DFT results

When the copper tin bismuth telluride CuSnBiTe (No. 160) is calculated with PET-MAD-S 1.6 (machine-learned potential), the formation energy is 0.0 eV/atom.

When the Zr-Ti-Au-Al compound ZrTiAu2Al2 (No. 12) is calculated with optB88-vdW (remark: doubtful: it includes the strain energy of another functional's geometry), the energy of mixing from TiAuAl and ZrAuAl in the P63/mmc structure is -1.000 meV/atom.

We ran r2SCAN on Cd2Hg2SeS2Te (Pm) (+1% uniaxial strain along [010]) and found that its lattice constant a is 7.065 Å, its lattice constant b is 4.386 Å, its lattice constant c is 7.452 Å, its density is 6.447 g/cm³, its mean distance to the nearest neighbour is 2.613 Å and its shortest distance from Te to its first shell of neighbours is 2.790 Å.

When Cs2Li3At5 (C2/m) (+2.4% biaxial strain in the (100) plane) is calculated with r2SCAN, the energy relative to the unstrained cell is 2.136 meV/atom and the mean in-plane stress, positive in tension is 0.329 GPa.

When Ga2Li2Se3Te (No. 5) is calculated with LDA, the calculated smallest direct gap is 1.823 eV.

When ordered CaS0.25Se0.75 (No. 65) is calculated with r2SCAN, the longest distance from Ca to its first shell of neighbours is 2.973 Å.

When ordered Al0.25Ga0.75P (No. 38) is calculated with r2SCAN, the static dielectric constant is 10.

When ZrNbV4 (F-43m) (+1% uniaxial strain along [111], other dimensions held) is calculated with PBEsol (remark: without LO-TO splitting), the highest zone-center phonon frequency is 303 cm-1.

We ran PBEsol on the Sc-Pd-Al-Ga compound ScPd4AlGa2 (No. 123) and found that its volume is 15 Å³/atom.

We ran r2SCAN on the Co-Ni compound CoNi3 (No. 166) ((0001) in-plane biaxial strain of +1.6%) and found that its net magnetic moment is 1.0 μB/atom. Measurements on unstrained Co0.25Ni0.75 (alloy, fcc, Fm-3m) find a saturation moment per atom of 0.876 μB (298 K).

When alpha-quartz O2Si ((0001) in-plane biaxial strain of +2%) is calculated with SCAN+rVV10, the volume is 13 Å³/atom. As measured, unstrained O2Si (P3221) has a volume of 12.54 Å³/atom (diffraction).

We ran HISS on the Zr-Ru-Co-Al compound ZrRuCoAl (No. 216) (remark: without LO-TO splitting) and found that its highest zone-center phonon frequency is 306 cm-1.

We ran HSE03 on the Hf-Sc-Au-Zn compound HfScAu8Zn2 (No. 2) and found that its volume is 18 Å³/atom.

When beta-cristobalite-type GeO2 (No. 122) ((001) in-plane biaxial strain of +3%) is calculated with r2SCAN, the lowest optical phonon at the zone centre (negative if imaginary) is 148.0 cm⁻¹, the mean lattice thermal conductivity at 300 K is 10.81 W/(m K) and the lattice thermal conductivity across the c axis at 300 K is 12.73 W/(m K). As measured, GeO2 (P42/mnm) has a thermal conductivity of 52.9 W/(m K) (film, 1100 nm, along c, 300 K, time-domain thermoreflectance).

We ran r2SCAN on the Nb-Ag compound NbAg5 (No. 123) and found that its formation energy is 0.1 eV/atom.

We ran PBEsol on Ga3AlBP5 (Imm2) (remark: doubtful) and found that its static dielectric constant is 12.

We ran r2SCAN on Bi3Ga3InP (No. 25) (keeping the InGa3PSb3 lattice) (remark: without LO-TO splitting) and found that its highest zone-center phonon frequency is 306 cm-1.

When the gallium aluminum nitride GaAl2N3 (No. 156) (external pressure of 4.5 GPa) is calculated with PET-OMAD-S (machine-learned potential), the volume is 11 Å³/atom.

When the Fe-Mn compound Fe7Mn (No. 229) is calculated with SevenNet-0 (machine-learned potential), the volume is 11 Å³/atom.

When the sodium lithium bismuth iodide NaLi2BiI6 (No. 146) ((0001) in-plane biaxial strain of -1.5%) is calculated with r2SCAN, the volume is 35 Å³/atom.

We ran BEEF-vdW on α-Br3Ti and found that its volume is 31 Å³/atom. When it is measured, the volume is 28.21 Å³/atom (diffraction).

When ordered HgS0.8Se0.2 (No. 8) is calculated with Stillinger-Weber (force field), the lowest optical phonon at the zone centre (negative if imaginary) is 53.04 cm⁻¹.

When VGe2 (Fddd) is calculated with r²SCAN+rVV10, the volume is 14 Å³/atom.

When HfS2Se2Sn (No. 164) is calculated with LDA, the calculated band gap is 0.0 eV.